W2PtAg [No. 38] was studied in r²SCAN, where its cell length a equals 4.556 angstrom, its length of lattice vector b equals 5.682 angstrom, its c equals 9.759 angstrom, its density equals 17.63 g/cm^3 and its avg. NN distance r_NN equals 2.752 angstrom.
CsSr2Nb3O10 [P4/mmm] was studied in r²SCAN, where its cell length a equals 3.944 angstrom, its c equals 15.41 angstrom, its density equals 5.174 g/cm^3 and its avg. NN distance r_NN equals 2.084 angstrom. Measurements on CsSr2Nb3O10 (P4/mmm) find a = 3.908, c = 15.414 Å (diffraction).
stannite Cu2ZnSnSe4 was studied in r²SCAN, where its cell length a equals 5.689 angstrom, its c equals 11.42 angstrom, its density equals 5.634 g/cm^3 and its avg. NN distance r_NN equals 2.438 angstrom. Experiment gives it a = 5.681, c = 11.34 Å (stannite, 300 K) and a density of 5.67 g/cm³ (stannite, 298 K).
magnesite (MgCO3) [No. 167] was studied in r²SCAN, where its cell length a equals 4.634 angstrom, its c equals 14.89 angstrom, its density equals 3.033 g/cm^3, its avg. NN distance r_NN equals 1.450 angstrom, its minimum first-shell distance around C equals 1.289 angstrom and its distance from carbon to the furthest atom in its first coordination sphere equals 1.289 angstrom. Experimentally, MgCO3 (R-3c) has a = 4.633, c = 15.016 Å (magnesite, synthetic) and a density of 2.958 g/cm³ (magnesite).
Cs2KNaOI2 [No. 71] (+1.2% (001) biaxial strain) was studied in r²SCAN, where its cell length a equals 4.902 angstrom, its length of lattice vector b equals 5.865 angstrom, its c equals 18.91 angstrom, its density equals 3.652 g/cm^3, its avg. NN distance r_NN equals 2.927 angstrom and its minimum first-shell distance around O equals 2.451 angstrom.
Within r²SCAN, ZrPtGe [F-43m] is found to have a cell length a of 6.170 angstrom, a density of 10.15 g/cm^3, an avg. NN distance r_NN of 2.672 angstrom and a shortest interatomic distance involving Pt of 2.672 angstrom.
Zr3Cu2 [No. 139] (external pressure of 4 GPa) was studied in r²SCAN, where its cell length a equals 3.232 angstrom, its c equals 17.09 angstrom, its density equals 7.456 g/cm^3, its avg. NN distance r_NN equals 2.754 angstrom and its average first-shell bond length around the Zr site equals 3.090 angstrom.
Within r²SCAN, 8H-ZnS (external pressure of 6 GPa) is found to have a cell length a of 3.726 angstrom, a c of 24.38 angstrom, a density of 4.417 g/cm^3, an avg. NN distance r_NN of 2.282 angstrom, a minimum first-shell distance around S of 2.281 angstrom and a distance from sulfur to the furthest atom in its first coordination sphere of 2.286 angstrom. As measured, ZnS (8H, P63mc) at ambient pressure has a = 3.82, c = 24.96 Å. As measured, ZnS (phase not stated) at ambient pressure has a density of 4.079 g/cm³ (300 K).
Ga2AlPAs2 [No. 119] (external pressure of 1 GPa) was studied in r²SCAN, where its cell length a equals 3.943 angstrom, its c equals 16.71 angstrom, its density equals 4.437 g/cm^3, its avg. NN distance r_NN equals 2.404 angstrom, its minimum first-shell distance around Al equals 2.431 angstrom and its distance from aluminum to the furthest atom in its first coordination sphere equals 2.431 angstrom.
Within r²SCAN, moissanite-6H (SiC) is found to have a cell length a of 3.078 angstrom, a c of 15.10 angstrom, a density of 3.225 g/cm^3, an avg. NN distance r_NN of 1.885 angstrom, a minimum first-shell distance around C of 1.884 angstrom and a distance from carbon to the furthest atom in its first coordination sphere of 1.893 angstrom. In experiments on it, a = 3.08, c = 15.11 Å (α, hexagonal, 300 K) and the density is 3.21 g/cm³ (6H).
ThSe2Cl2 [No. 12] was studied in r2SCAN+D3(BJ), where its cell length a equals 6.945 angstrom, its length of lattice vector b equals 13.35 angstrom, its c equals 6.833 angstrom, its density equals 5.170 g/cm^3, its avg. NN distance r_NN equals 2.615 angstrom and its β (conventional cell) equals 110.9 °.
Within r²SCAN, orthorhombic MgGeN2 [No. 33] is found to have a cell length a of 5.497 angstrom, a length of lattice vector b of 6.606 angstrom, a c of 5.171 angstrom, a density of 4.419 g/cm^3 and an avg. NN distance r_NN of 1.910 angstrom. Measurements on it find a = 5.494, b = 6.611, c = 5.166 Å (wurtzite-derived orthorhombic, powder, on the paper's own axes) and a density of 4.41 g/cm³ (X-ray density, X-ray powder diffraction).
YRuIr [No. 74] (-1.5% (001) biaxial strain) was studied in r²SCAN, where its cell length a equals 5.084 angstrom, its length of lattice vector b equals 5.322 angstrom, its c equals 7.789 angstrom, its density equals 12.05 g/cm^3, its avg. NN distance r_NN equals 2.743 angstrom and its minimum first-shell distance around Ir equals 2.661 angstrom.
Ta5Mo [No. 2] was studied in PBEsol, where its cell length a equals 3.223 angstrom, its length of lattice vector b equals 5.408 angstrom, its c equals 6.535 angstrom, its density equals 16.09 g/cm^3, its avg. NN distance r_NN equals 2.774 angstrom and its average distance from Mo to its 8 nearest neighbors equals 2.772 angstrom.
ordered In1.5Al0.5O3 [No. 187] (-0.8% uniaxial strain parallel to [11-20]) was studied in HSE06, where its cell length a equals 3.416 angstrom, its c equals 12.11 angstrom, its density equals 6.381 g/cm^3, its avg. NN distance r_NN equals 2.018 angstrom, its minimum first-shell distance around Al equals 1.836 angstrom and its distance from aluminum to the furthest atom in its first coordination sphere equals 1.978 angstrom.
Within HSE06+D3, CdI2-type HfSe2 is found to have a cell length a of 3.737 angstrom, a c of 6.334 angstrom, a density of 7.293 g/cm^3, an avg. NN distance r_NN of 2.660 angstrom, a minimum first-shell distance around Se of 2.660 angstrom and a distance from selenium to the furthest atom in its first coordination sphere of 2.660 angstrom. In the lab, HfSe2 (P-3m1) shows a = 3.748 Å (CdI2 type) and a density of 7.46 g/cm³.
Within r2SCAN+D3(BJ), 2H-SnS2 (-3% (0001) biaxial strain) is found to have a cell length a of 3.549 angstrom, a c of 6.069 angstrom, a density of 4.587 g/cm^3, an avg. NN distance r_NN of 2.539 angstrom, a minimum first-shell distance around Sn of 2.539 angstrom and a distance from tin to the furthest atom in its first coordination sphere of 2.539 angstrom. Experiment gives unstrained SnS2 (C6 (CdI2 type), P-3m1) a = 3.66 Å. Experiment gives unstrained SnS2 (berndtite, P-3m1) a density of 4.5 g/cm³ (synthetic).
OsO4 [No. 121] (external pressure of 4 GPa) was studied in HSE06+D3, where its cell length a equals 4.228 angstrom, its c equals 7.819 angstrom, its density equals 6.041 g/cm^3, its avg. NN distance r_NN equals 1.698 angstrom, its minimum first-shell distance around O equals 1.698 angstrom and its distance from oxygen to the furthest atom in its first coordination sphere equals 1.698 angstrom. When OsO4 (C2/c) at ambient pressure is measured, the density is 5.1 g/cm³.
Within r²SCAN, SrCaNBr [No. 160] is found to have a cell length a of 3.820 angstrom, a c of 21.34 angstrom, a density of 4.095 g/cm^3 and an avg. NN distance r_NN of 2.678 angstrom.
Within r²SCAN, wurtz-stannite Ag2CdSiS4 (+1.2% (010) biaxial strain) is found to have a cell length a of 7.740 angstrom, a length of lattice vector b of 6.942 angstrom, a c of 6.686 angstrom, a density of 4.479 g/cm^3, an avg. NN distance r_NN of 2.285 angstrom and a minimum first-shell distance around Si of 2.131 angstrom. In the lab, Ag2CdSiS4 (Pmn21) shows a = 7.957 Å (single crystal, 294 K, single-crystal X-ray diffraction, on the paper's own axes).
Within r²SCAN, RbKMgH4 [No. 107] (external pressure of 20 GPa) is found to have a cell length a of 3.583 angstrom, a c of 12.14 angstrom, a density of 3.257 g/cm^3, an avg. NN distance r_NN of 1.973 angstrom, a minimum first-shell distance around Rb of 2.377 angstrom and a distance from rubidium to the furthest atom in its first coordination sphere of 2.621 angstrom.
CoB [No. 62] was studied in r²SCAN, where its cell length a equals 5.113 angstrom, its length of lattice vector b equals 3.045 angstrom, its c equals 3.882 angstrom, its density equals 7.666 g/cm^3, its avg. NN distance r_NN equals 1.950 angstrom and its minimum first-shell distance around B equals 1.836 angstrom. In the lab, CoB (Pnma) shows a = 5.247, b = 3.045, c = 3.954 Å (Guinier powder XRD, on the paper's own axes) and a density of 7.25 g/cm³ (291 K).
Within r²SCAN, In4AlAs4Sb [R3m] is found to have a cell length a of 4.331 angstrom, a c of 52.91 angstrom, a density of 5.261 g/cm^3, an avg. NN distance r_NN of 2.608 angstrom, a minimum first-shell distance around In of 2.642 angstrom and a distance from indium to the furthest atom in its first coordination sphere of 2.834 angstrom.
Ti2PtNiGe2 [R3m] (-2% uniaxial strain along [0001]) was studied in r²SCAN, where its cell length a equals 4.115 angstrom, its c equals 19.71 angstrom, its density equals 8.530 g/cm^3, its avg. NN distance r_NN equals 2.443 angstrom, its minimum first-shell distance around Ni equals 2.383 angstrom and its distance from nickel to the furthest atom in its first coordination sphere equals 2.490 angstrom.
In3GaAl2N6 [No. 156] was studied in HSE06, where its cell length a equals 3.325 angstrom, its c equals 16.34 angstrom, its density equals 5.862 g/cm^3, its avg. NN distance r_NN equals 1.974 angstrom, its minimum first-shell distance around In equals 2.087 angstrom and its distance from indium to the furthest atom in its first coordination sphere equals 2.178 angstrom.
ZB GaAs (+2.4% uniaxial strain parallel to [111]) was studied in r²SCAN, where its cell length a equals 5.698 angstrom, its density equals 5.195 g/cm^3, its avg. NN distance r_NN equals 2.459 angstrom, its minimum first-shell distance around As equals 2.459 angstrom, its distance from arsenic to the furthest atom in its first coordination sphere equals 2.492 angstrom and its mean lateral strain ε_lat equals -0.387 %. In the lab, unstrained GaAs (cubic, F-43m) shows a density of 5307 kg/m³ (single crystal). In the lab, unstrained GaAs (zincblende, F-43m) shows a = 5.653 Å (table headed low temperature).
Within r²SCAN, InAl2N3 [No. 164] (external pressure of 3 GPa) is found to have a cell length a of 2.989 angstrom, a c of 7.426 angstrom, a density of 6.094 g/cm^3, an avg. NN distance r_NN of 2.087 angstrom, a minimum first-shell distance around N of 2.047 angstrom and a distance from nitrogen to the furthest atom in its first coordination sphere of 2.259 angstrom.
Within HSE06, Si2SnGe [Cc] (-2% uniaxial strain along [001]) is found to have a cell length a of 8.162 angstrom, a length of lattice vector b of 8.219 angstrom, a c of 6.886 angstrom, a density of 4.343 g/cm^3, an avg. NN distance r_NN of 2.419 angstrom and a minimum first-shell distance around Ge of 2.406 angstrom.
L12 TiPt3 [No. 221] (external pressure of 4 GPa) was studied in r²SCAN, where its cell length a equals 3.901 angstrom, its density equals 17.70 g/cm^3, its avg. NN distance r_NN equals 2.759 angstrom, its minimum first-shell distance around Pt equals 2.759 angstrom, its distance from platinum to the furthest atom in its first coordination sphere equals 2.759 angstrom and its (V − V_0)/V_0 equals -1.486 %. Experiment gives TiPt3 (L1_2, Pm-3m) at ambient pressure a = 3.916 Å.
Within r2SCAN+D3(BJ), Pt3SSe2Te3 [P3m1] is found to have a cell length a of 3.869 angstrom, a c of 15.54 angstrom, a density of 9.545 g/cm^3, an avg. NN distance r_NN of 2.579 angstrom, a minimum first-shell distance around Te of 2.623 angstrom and a distance from tellurium to the furthest atom in its first coordination sphere of 2.640 angstrom.
ZnMoO4 [No. 14] (-1% (001) biaxial strain) was studied in r²SCAN, where its cell length a equals 5.950 angstrom, its length of lattice vector b equals 10.14 angstrom, its c equals 11.86 angstrom, its density equals 2.408 g/cm^3, its avg. NN distance r_NN equals 1.785 angstrom and its minimum first-shell distance around Mo equals 1.760 angstrom. Measurements on unstrained ZnMoO4 (P-1) find a density of 4.34 g/cm³.
CrGa4 [No. 229] was studied in r²SCAN, where its cell length a equals 5.600 angstrom, its density equals 6.256 g/cm^3, its avg. NN distance r_NN equals 2.425 angstrom and its average distance from Ga to its 2 nearest neighbors equals 2.425 angstrom. Experiment gives CrGa4 (Im-3m) a = 5.64 Å (PtHg4 type).